| compound | symmetry | system | functional | remark | computed band gap [eV] | experiment |
|---|---|---|---|---|---|---|
| Al$_{3}$B$_{5}$N$_{8}$ | #25 | - | HSE06@PBE | - | 4.83 | - |
| ordered AgCl$_{0.5}$Br$_{0.5}$ | #123 | - | DFT-PBE | doubtful: the gap is so narrow that the bands may be crossed or inverted | 0.14 | - |
| LuLaCO | #160 | uniaxial strain ε = +3% along [0001] | HSEsol | doubtful: the step to a band edge, which was taken from another method's bands, may not hold here | 0.81 | - |
| TiZr$_{2}$HfO$_{8}$ | #21 | - | DFT (LDA) | - | 3.00 | - |
| TlGaS$_{2}$ (thallium gallium disulfide) | #187 | - | r2SCAN+D3(BJ) | - | 0.56 | TlGaS2 (C2/c): band gap 2.45 eV (direct) |
| ordered CdSe$_{0.5}$Te$_{0.5}$ | #160 | (0001) in-plane biaxial strain of +3%, no out-of-plane cell relaxation | PBE0@PBE | - | 1.50 | - |
| HfV3S4O4 | Cmmm | - | DFT-PBE | - | 0.00 | - |
| CdZn3O4 | Pm | - | DFT-r2SCAN | - | 0.72 | CdZn3O4 (alloy, P63mc): band gap 2.46 eV (film, near-band-edge luminescence) |
| layered lithium cobalt oxide | #166 | - | DFT-r2SCAN | - | 1.91 | - |
| RhTe$_{2}$ (rhodium ditelluride) | #58 | - | DFT-PBEsol | - | 0.00 | RhTe2 (phase not stated): band gap 0 eV (a metal, no gap) |
| AlIn$_{2}$Sb$_{2}$As | #156 | +1.2% equibiaxial strain in (0001) | WC | - | 0.00 | - |
| GaAuCs$_{2}$Cl$_{6}$ | #31 | under 4 GPa | GLLB-SC | - | 2.70 | - |
| SnAl$_{2}$MgO$_{6}$ | #155 | under 8 GPa | DFT-PBEsol | - | 1.71 | - |
| Sc$_{2}$Ge$_{2}$Se$_{5}$ | #164 | - | DFT-HSE06 | - | 1.20 | - |
| SnSi3 | P-4m2 | - | GW (G0W0@PBE) | - | 0.64 | - |
| Pb$_{2}$CGe | #160 | at the lattice parameters of Sn$_{2}$CGe | PBE+SOC | - | 0.00 | - |